Computed values

PET-MAD-S 1.6 (machine-learned potential) run on ZnAl5S8 in F-43m, Cl substituting for S (next to 3 Al and 1 Zn), 1 in 32 finished: substitution energy E_sub = 1.2 eV
PBEsol+DMFT run on monoclinic molybdenum ditelluride, nanosheet, number of layers: 1 finished: largest long-lived d-shell local moment in the paramagnetic state = 0.013 Bohr magnetons, largest instantaneous d-shell magnetic moment = 1.752 Bohr magnetons, quasiparticle mass enhancement 1/Z = 1.078
PBEsol run on Cu₄Y in I4/mmm finished: formation enthalpy = -0.1 eV/atom
HSE06 run on Zn₅S₃Se₂ in Imm2, (100) face, film 5.8 angstroms in thickness finished: EA = 3.3 eV
HSE06+D3(BJ) run on Bi₄Sb₂Se₄Te₅ in P1, P_Sb center (next to 4 Se and 2 Te), substitution level 1/4 finished: computed largest energy gap near the Fermi level = 0.543 eV, computed HOMO-LUMO gap = 0.543 eV
PBEsol run on CsLiSnCl6 in P312, (11-20) surface, 6.5 Å film finished: computed band gap = 3.0 eV
r²SCAN run on hexagonal gadolinium oxide in P3̄m1, Na_Gd center, Na doping level: 25% finished: M_tot per cell = 19 Bohr magnetons, maximum site-projected spin moment = 6.909 Bohr magnetons
HSE06 run on Na3MoCl6 in P-31c, V substituting for Mo, 1 in 4 (remark: doubtful: it includes the strain energy of another functional's geometry) finished: substitution energy E_sub = -2.1 eV
MACE-MPA-0+D3(BJ) (machine-learned potential) run on GaZn₂AgSe₄ in Pm, Co_Ga center, substitution level 1/4 finished: substitution energy E_sub = 1.5 eV
MACE-MPA-0 (machine-learned potential) run on Zn₂CaNa₂O₄ in C2/m, neutral V_O center (next to 1 Zn), pure-element reservoirs, 27-atom supercell finished: energy of formation = 4.5 eV
r2SCAN+SOC run on PtMo₂Ti₃ in Cmmm, (010) face, film 6.6 angstroms in thickness (remark: doubtful: it includes the strain energy of another functional's geometry) finished: surface energy per unit area = 2.3 J m-2
PET-OMat-S (machine-learned potential) run on Ni₂Ca₃Sr₅S₁₂ in R32 finished: G_VRH = 19.32 GPa, Young's modulus (Voigt–Reuss–Hill average) = 49.67 GPa, largest normal-mode wavenumber at the simulation cell's Brillouin-zone center = 284.6 cm-1, Ca₄NiS₆–Sr₄NiS₆ mixing energy (R3̄c endmembers as reference) = 18.29 meV per atom, isotropic Poisson ratio (VRH) = 0.286, polycrystalline longitudinal sound velocity = 4.316 km/s
r²SCAN run on Pt₅Ge₂ in C2/c, (001) face, film 11.1 angstroms in thickness finished: vacuum work function = 4.8 eV
LDA (VWN) run on SnNiSb in R3̄m, In_Sn center, In doping level: 25% finished: density of states N(E) averaged over approximately E_F ± 0.4 eV = 0.487 states/eV per atom
PET-OMat-S (machine-learned potential) run on In₂TeS₄ in I4/m, (100) face, film 7.3 angstroms in thickness finished: surface energy per unit area = 0.2 J m-2
SevenNet-0 (machine-learned potential) run on Rh₂CoSeS₃ in R3̄m finished: G_VRH = 22.87 GPa, Young's modulus (Voigt–Reuss–Hill average) = 63.67 GPa, largest normal-mode wavenumber at the simulation cell's Brillouin-zone center = 326.7 cm-1, isotropic Poisson ratio (VRH) = 0.392, polycrystalline longitudinal sound velocity = 4.574 km/s, polycrystalline transverse sound velocity = 1.927 km/s
rev-vdW-DF2 run on Ti10PtSb5 in I422, neutral Ti-on-Sb antisite (next to 2 Pt and 8 Ti), 32-atom cell finished: density of states N(E) averaged over approximately E_F ± 0.4 eV = 1.025 states/eV per atom
PET-MAD-S 1.6 (machine-learned potential) run on Ag₂SrTe₂ in I4/mmm, neutral Ag_Sr center, pure-element reservoirs, 25-atom supercell finished: energy of formation = 4.5 eV
DD-RSH-CAM run on double perovskite strontium aluminum tantalate in Fm3̄m, Ba_Sr center, substitution level 1/8 finished: computed largest energy gap near the Fermi level = 6.683 eV, computed HOMO-LUMO gap = 6.683 eV
r2SCAN+rVV10 run on δ-gallium selenide in P6₃mc, nanosheet, N = 2 layers finished: valence band maximum below the vacuum level = 5.7 eV; vs measured: GaSe (P-6m2): ionisation energy = 5.4 eV (ultraviolet photoemission in ultrahigh vacuum)
optB88-vdW run on H₄MnO₂Br₂ in C2/m, neutral V_H center, pure-element reservoirs, 36-atom supercell (remark: not the ground state; doubtful: it includes the strain energy of another functional's geometry) finished: energy of formation = 1.2 eV
mBEEF run on BiNiLa in P6₃/mmc, Pb_Bi center, substitution level 1/12 (remark: doubtful: it includes the strain energy of another functional's geometry) finished: substitution energy E_sub = 0.6 eV
PBEsol+DMFT run on Ni2SiO4 in Fd-3m, Cu substituting for Ni, 1 in 8 finished: largest long-lived d-shell local moment in the paramagnetic state = 1.878 Bohr magnetons, largest instantaneous d-shell magnetic moment = 1.909 Bohr magnetons
HSE06 run on Al₂Ag₂S₃Te in C2 finished: computed largest energy gap near the Fermi level = 2.634 eV, computed HOMO-LUMO gap = 2.634 eV